Simulation summary

orthorhombic NbRuN₂ in #26 by DFT (r2SCAN) -> DOS near EF (about ±0.2 eV) 0.414 states/eV per atom
Ba2ZnP2 in Ibam by hybrid DFT (HSE06) -> ρ_calc 4.664 g/cm3, avg. NN distance rNN 2.790 Å, lattice parameter a 6.790 Å, unit-cell parameter b 13.17 Å, cell parameter along the c axis 6.400 Å, average distance between P and its 2 nearest neighbours 2.513 Å [experimental value: a = 6.756, b = 13.108, c = 6.385 Å (single crystal, single-crystal X-ray diffraction, on the paper's own axes)]
cubic MnIn₁₂ in #204 by hybrid DFT (HSE06) (remark: doubtful) -> formation energy 0.0 eV/atom
anti-CdI2-type Ti₂O in #164, +1% uniaxial strain along [1-100] by SevenNet-l3i5 (machine-learned potential) -> lowest zone-centre optic mode frequency (negative when imaginary) 183.6 cm^-1
K2CdZrO4 in I-4 by DFT (PBEsol) -> calculated E_gap 2.7 eV
tetragonal In₂SnSe in #122 by DFT (r2SCAN) -> volume 33 A^3/atom
monoclinic V₁₀InGa in #12, +2% biaxial strain in the (100) plane by optB86b-vdW -> DOS near EF (about ±0.4 eV) 1.099 states/eV per atom
orthorhombic Y₂Se₃ in #70 by DFT (r2SCAN) -> formation energy -2.2 eV/atom